How well do first-principles methods describe Sm3TiSb5 (P63/mcm)?

### Volume
| source | value | notes |
|---|---|---|
| r²SCAN | 26.25 Å³/atom | calculated |
| r2SCAN+rVV10 | 25.79 Å³/atom | calculated |
| PBEsol | 25.06 Å³/atom | calculated |
| expt. | 25.49 Å³/atom | 295 K, diffraction |